Computed values

compound & space group & case & expt. & method & remark & top zone-centre optical mode [cm-1] \\
\hline
MgSc2GeO6 & P-3m1 & - & - & r²SCAN & without LO-TO splitting & 808 \\
In4As3Sb & R3m & -0.5% biaxial strain in the (0001) plane & - & PET-OMAD-S (machine-learned potential) & without LO-TO splitting & 213 \\
In2Rh & Fm-3m & on the lattice of AuIn2 & - & HSE & without LO-TO splitting & 110 \\
AlCu2 & I4/mmm & on the lattice of Au2Al & - & vdW-DF3-opt2 & without LO-TO splitting & 138 \\
ordered Ge0.25Si0.75 & P-6m2 & - & Ge0.25Si0.75 (diamond-type random alloy, Fd-3m): highest zone-centre phonon 502 cm⁻¹ (film, 300 K, Raman scattering) & r²SCAN & without LO-TO splitting & 501 \\
Mg3SnTe4 & R-3m & - & - & GGA-PBEsol & without LO-TO splitting & 264 \\
GeI6RbSb & P312 & - & - & GGA-PBEsol & without LO-TO splitting & 165 \\
Cd4S3Se2Zn & Imm2 & - & - & PET-OMat-S+D3(BJ) (machine-learned potential) & without LO-TO splitting & 307 \\
ordered Sn0.25Si0.75 & Cm & on the lattice of GeSi3 & - & r²SCAN & without LO-TO splitting & 568 \\
In5N2AsSb2 & Cm & - & - & GGA-PBEsol & without LO-TO splitting & 506 \\
Cl4LiY & C2/m & - & - & rVV10 & without LO-TO splitting & 301 \\
powellite (CaMoO4) & - & -0.5% biaxial strain in the (110) plane & unstrained CaMoO4 (I41/a): highest zone-centre phonon 877 cm⁻¹ (Raman spectroscopy) & r²SCAN & without LO-TO splitting & 896 \\
KAlSbH & R3m & - & - & PBEsol+D4 & without LO-TO splitting & 1555 \\
Cd4SSe2Te3Zn2 & P1 & -1% biaxial strain in the (100) plane & - & GGA-PBEsol & without LO-TO splitting & 290 \\
BiNaO6Sc2 & R3 & at 16 GPa & - & GGA-PBEsol & without LO-TO splitting & 711 \\
Lu2BiSbO6 & R3 & - & - & r²SCAN & without LO-TO splitting & 703 \\
C54 Al2Ru & - & +1% biaxial strain in the (100) plane & - & GGA-PBEsol & without LO-TO splitting & 461 \\
AsCNbTi & P63mc & - & - & HSE & without LO-TO splitting & 606 \\
BaCa3Se4 & P63/mmc & - & - & GGA-PBEsol & without LO-TO splitting & 249 \\
KNa2P & Pmmn & +1.5% biaxial strain in the (001) plane, other dimensions held & - & WC & without LO-TO splitting & 220 \\
Rh2TaZr & P4/mmm & - & - & r²SCAN & without LO-TO splitting & 189 \\
CSi & Cmmm & - & CSi (3C (zinc blende), F-43m): highest zone-centre phonon 797.5 cm⁻¹ (292 K, FTIR reflectance) & GFN1-xTB (tight binding) & without LO-TO splitting & 1301 \\
B2 MnNi & - & +1.5% uniaxial strain along [111] & - & HSE & without LO-TO splitting & 257 \\
BrGaSe & P21/m & - & - & r²SCAN+D3(BJ) & without LO-TO splitting & 331 \\
As2BiGaIn3Sb & Cm & - & - & r²SCAN & without LO-TO splitting & 236 \\
AlO6Sr2Ta & I4/m & - & - & HSE & without LO-TO splitting & 879 \\
Ar & Pm-3n & at 6 GPa & - & rVV10 & without LO-TO splitting & 267 \\
cubic perovskite BaMoO3 & Pm-3m & +1.2% biaxial strain in the (001) plane & - & PET-MAD-S 1.6 (machine-learned potential) & without LO-TO splitting & 528 \\
Cd2Mg2STe3 & Cm & -3.6% biaxial strain in the (001) plane, other dimensions held & - & r²SCAN & without LO-TO splitting & 343 \\
BaGa2Mg4Si & P4/mmm & - & - & GGA-PBEsol & without LO-TO splitting & 282 \\
In2O3 & Pbcn & -0.75% uniaxial strain along [010] & unstrained In2O3 (cubic bixbyite, Ia-3): highest zone-centre phonon 636.2 cm⁻¹ (single crystal, 10 K, Raman spectroscopy) & r²SCAN+D4 & without LO-TO splitting & 626 \\
BiCoS4 & C2/m & - & - & vdW-DF2 & without LO-TO splitting & 280 \\